Computed values

| formula | symmetry | system | theory | remark | result | measured |
|---|---|---|---|---|---|---|
| BN | P3m1 | Si substituting for B (site 1 of 2), under +1% of biaxial strain in the (0001) plane, 1 in 18 | HSE06@PBE | doubtful | calculated largest eigenvalue gap in the neighborhood of the Fermi level 2.237 eV | undoped BN (hexagonal, P63/mmc): band gap = 6.0 eV |
| monoclinic ordered Ge₁.₅Si₁.₅N₄ | C2, No. 5 | - | LDA | - | calculated largest eigenvalue gap in the neighborhood of the Fermi level 3.084 eV; calculated E_LUMO − E_HOMO 3.084 eV | - |
| rhombohedral Ca₂Pt₃O₈ | R3̄m, No. 166 | neutral missing calcium atom (v_Ca), 26-atom cell | PBE0 | - | calculated largest eigenvalue gap in the neighborhood of the Fermi level 1.688 eV; calculated E_LUMO − E_HOMO 1.501 eV; max. atomic spin moment m_s 0.151 μ_B | - |
| SiO2 | Fddd | neutral Si vacancy, 36-atom cell | HSE06@PBE | - | calculated largest eigenvalue gap in the neighborhood of the Fermi level 3.713 eV; calculated E_LUMO − E_HOMO 1.502 eV; net spin magnetic moment per cell 4 μ_B; max. atomic spin moment m_s 0.588 μ_B | undoped SiO2 (phase not stated): band gap = 9.0 eV (300 K) |
| GeSe2 | - | neutral Ge vacancy in a sheet, 36-atom cell | HSE06 | - | calculated largest eigenvalue gap in the neighborhood of the Fermi level 1.330 eV; calculated E_LUMO − E_HOMO 1.330 eV | - |
| defect chalcopyrite CdGa₂Se₄ | - | neutral gallium on the cadmium site (Ga_Cd), under +3% of biaxial strain in the (001) plane, 35-atom cell | LDA | - | calculated largest eigenvalue gap in the neighborhood of the Fermi level 1.105 eV; calculated E_LUMO − E_HOMO 0.000 eV | undoped CdGa2Se4 (I-4): band gap = 2.43 eV |
| orthorhombic YSc₃In₂N₆ | Pmm2, No. 25 | - | PBEsol | - | calculated largest eigenvalue gap in the neighborhood of the Fermi level 1.035 eV; calculated E_LUMO − E_HOMO 1.035 eV | - |
| tetragonal ordered Mg₀.₅Zn₀.₅Al₂O₄ | I4̄m2, No. 119 | substitutional tin impurity at the aluminum site (Sn_Al), 1 in 8 | PBE+D3(BJ) | - | calculated largest eigenvalue gap in the neighborhood of the Fermi level 3.091 eV; calculated E_LUMO − E_HOMO 0.000 eV | - |
| rhombohedral SnSb₂Te₄ | R3̄m, No. 166 | neutral missing tellurium atom (v_Te) (3-fold site), 28-atom cell | HSEsol | - | calculated largest eigenvalue gap in the neighborhood of the Fermi level 0.255 eV; calculated E_LUMO − E_HOMO 0.255 eV | - |
| MoS2 | - | Sb substituting for S in a sheet, 12.5% Sb | HSE03 | - | calculated largest eigenvalue gap in the neighborhood of the Fermi level 1.374 eV; calculated E_LUMO − E_HOMO 0.000 eV; net spin magnetic moment per cell 0.999 μ_B; max. atomic spin moment m_s 0.150 μ_B | - |
| tetragonal GeO₂ | - | neutral interstitial hydrogen atom (Hᵢ), 24-atom cell | LDA | - | calculated largest eigenvalue gap in the neighborhood of the Fermi level 1.663 eV; calculated E_LUMO − E_HOMO 0.000 eV | undoped GeO2 (rutile, P42/mnm): band gap = 4.68 eV (10 K, optical absorption) |
| Al4As3Sb | Cm | Cd substituting for Al (site 4 of 4), under +1.2% of biaxial strain in the (10-10) plane (on the ordered crystal's own axes), 1 in 16 | PBEsol | - | calculated largest eigenvalue gap in the neighborhood of the Fermi level 0.560 eV; calculated E_LUMO − E_HOMO 0.000 eV | - |